MnNb2 (0001) [#164], 14.2 Å thin film by LDA (remark: doubtful) → E_vac − E_F 3.77 eV
wolfram (W), (110) surface plane, 6.7 Å thin film by PBEsol → E_vac − E_F 4.93 eV [lab value: work function 5.25 eV ((110) face, clean surface)]
La3PTe2 (110) [#139], 12.7 Å thin film by PBEsol → E_vac − E_F 2.94 eV
NbSSe [#186], free-standing 2D crystal, 2 monolayers by r2SCAN (remark: doubtful) → E_vac − E_F 5.79 eV
CoNiSi2 (001) [#4], 17.9 Å thin film by PBE → E_vac − E_F 4.75 eV
InLuNi2Y (010) [#38], 7.7 Å thin film by PBE → E_vac − E_F 3.05 eV
CdSiP2 [R3m], (11-20) surface, 5.9 Å film by PBEsol → E_vac − E_F 5.27 eV
Ag3Cd [P63/mmc], (0001) surface, 9.5 Å film by PBE → E_vac − E_F 4.36 eV
elemental ruthenium (Ru), (0001) surface plane, 10.6 Å thin film by r2SCAN → E_vac − E_F 4.95 eV [lab value: work function 5.4 eV ((0001) face)]
Mo2N3Zr (010) [#36], 22.5 Å thin film by r2SCAN → E_vac − E_F 3.91 eV
CHfN2Ti2 (010) [#44], 4.3 Å thin film by r2SCAN → E_vac − E_F 2.61 eV
CdPbPt (100) [#129], 9.5 Å thin film by PBE → E_vac − E_F 4.02 eV
TaAg [P4/nmm], (001) surface, 12.1 Å film by WC → E_vac − E_F 4.66 eV
palladium ditelluride (PdTe2), (10-10)-cut slab, ~11 Å thick, outermost Te replaced by S by PBEsol → E_vac − E_F 5.29 eV
MoSi4W, (100)-cut slab, ~8 Å slab cut parallel to {001} of the tetragonal parent structure, with Al occupying the outermost Si sites by PBEsol → E_vac − E_F 3.36 eV
C5NbTa4 (100) [#12], 9.1 Å thin film by r2SCAN → E_vac − E_F 4.17 eV